crystal, symmetry, case, theory, remark, result, measured
Ca2Rh3P, R-3m, "neutral Rh vacancy, 24-atom cell", GGA-PBEsol, -, DOS near E_F (about ±0.4 eV) 0.485 states/eV per atom, -
BaSrYTaO₆, #82, -, r²SCAN, doubtful, effective mass of electrons 0.86 m_0, -
Ta4Al3, P6/mmm, "W substituting for Ta (8-fold site), 1 in 16", HSEsol, -, DOS near E_F (about ±0.4 eV) 0.593 states/eV per atom, -
LaNi₂Al₅ (0 1 0), #71, 7.0 Å thick film, GGA-PBEsol, -, DOS near E_F (about ±0.2 eV) 0.547 states/eV per atom, -
alpha-copper(II) orthovanadate, #2, "Be incorporated on the Cu sublattice (5-fold site), substitution level 1/6", HISS, doubtful: the cell isn't fully relaxed, calculated widest band gap in the vicinity of the Fermi level 3.886 eV; calculated E_gap (HOMO-LUMO) 3.886 eV; total spin moment per cell 5 μB; maximum spin magnetic moment on a single atom 0.820 μB, "undoped Cu3V2O8 (P-1): band gap 2.18 eV (powder, diffuse reflectance)"
RaIrPtSe₅O, #1, -, r²SCAN, -, average distance from Se to its 2 nearest neighbors 2.481 Å, -
ordered Hf₀.₅Zr₀.₂₅Ti₀.₂₅GeO₄, #25, -, HSE, -, theoretical density 6.768 g/cm³; average nearest-neighbor distance ⟨d_NN⟩ 1.902 Å; unit-cell parameter a 6.469 Å; cell parameter along the b axis 6.512 Å; unit-cell edge length c 6.072 Å; average distance from Ti to its 6 nearest neighbors 1.975 Å, -
SrZn₂In, #160, -, vdW-DF3-opt1, -, DOS near E_F (about ±0.2 eV) 0.452 states/eV per atom; average v_F 6.308 10⁵ m/s, -
V4AuSiC2, P-6m2, "neutral V-on-Au antisite, 32-atom cell", r²SCAN, -, average outward displacement of the defect's nearest neighbors -0.025 Å; largest atomic shift in the host crystal 0.052 Å, -
Sc3SiC, Pm-3m, "neutral O interstitial, 40-atom cell", r²SCAN, "doubtful: the cells may differ in a second way, such as a distortion that only some of them made, so their differences needn't come from the stated change", DOS near E_F (about ±0.4 eV) 0.480 states/eV per atom, -
YScAlInN4, Cm, -, GGA-PBEsol, -, effective mass of electrons 0.47 m_0, -
NbAu₂, #191, "Mn incorporated on the Au sublattice, substitution level 1/18", HSE, doubtful, total spin moment per cell 3.085 μB, -